DFT results

Q: What does r²SCAN give for Mo substituting for Ti (13-fold site) in Ti4In2C [I41/amd] (1 in 16)?
A: The density of states within about 0.4 eV of the Fermi level is 0.687 states/eV per atom.

Task: estimate the MACE-MPA-0 (machine-learned potential) result for BaLaAgS3 [P21/m].
Answer: bulk modulus 54 GPa

Q: What does PBEsol give for a neutral vacancy on the Sr sublattice in rhombohedral SrNbO3 [R-3c] (supercell of 40 atoms) (remark: doubtful)?
A: The density of states within about 0.4 eV of the Fermi level is 0.235 states/eV per atom.

Q: What does HISS give for tetragonal ZrRu2Si2 [I4/mmm]?
A: The bulk modulus is 222 GPa.

Q: What does TASK give for a neutral S-on-Au antisite in orthorhombic AuHS [Aem2] (supercell of 48 atoms)?
A: The computed gap between filled and empty levels is 0.000 eV.

Q: What does r²SCAN give for La substituting for Hf in HfV2O7 [Pa-3] (1 in 4)?
A: The net spin moment of the cell is 1 μB and the largest spin moment on one atom is 0.052 μB.

Task: estimate the HSE06 result for Ru substituting for Be in wurtzite BeO [P63mc] (12.5% Ru).
Answer: computed gap between filled and empty levels 3.487 eV

Q: What does PBEsol+SOC give for zinc-blende FeN?
A: The density of states within about 0.4 eV of the Fermi level is 0.720 states/eV per atom.

Task: estimate the PBEsol result for a neutral vacancy on the Ag sublattice (14-fold site) in tetragonal Pd4Ag3Te [I4/mmm] (supercell of 32 atoms).
Answer: density of states within about 0.4 eV of the Fermi level 0.453 states/eV per atom

Task: estimate the HSE06 result for P on the S site (next to 5 Pb and 1 Sn) in monoclinic Pb4SnS5 [C2/m] (1 out of 15).
Answer: computed widest gap near the Fermi level 0.234 eV and computed gap between filled and empty levels 0.000 eV
In the lab, undoped Pb0.8Sn0.2S (alloy, Pnma) shows a band gap of 1.22 eV (295 K, diffuse reflectance).

Task: estimate the r²SCAN result for tetragonal ordered KCaAs0.5P0.5 [P4mm].
Answer: volume 32.4 Å³ per atom

Q: What does r²SCAN+SOC give for Hg substituting for Al (site 1 of 5) in TiAl3 [I4/mmm] (8.33% Hg)?
A: The density of states within about 0.4 eV of the Fermi level is 0.409 states/eV per atom.

Q: What does r²SCAN give for a neutral vacancy on the Al sublattice (next to 1 As and 3 Sb) in rhombohedral In4Al3As4Sb3 [R3m] (pure-element reservoirs, 42-atom supercell)?
A: The defect formation energy is 2.98 eV.

Q: What does PBEsol give for body-centered cubic Au (remark: doubtful)?
A: The density of states within about 0.4 eV of the Fermi level is 0.286 states/eV per atom.

Q: What does HSE06 give for the (100) facet of monoclinic CaTl2Br4 [C2/m] (thickness t = 12.2 Å)?
A: The electron affinity is 2.48 eV.

Task: estimate the HSE06 result for a neutral vacancy on the Ga sublattice (site 4 of 6) in monoclinic ordered GaAs0.25Sb0.75 [Cm] (pure-element reservoirs, 32-atom supercell) (remark: doubtful: it includes the strain energy of another functional's geometry).
Answer: defect formation energy 3.00 eV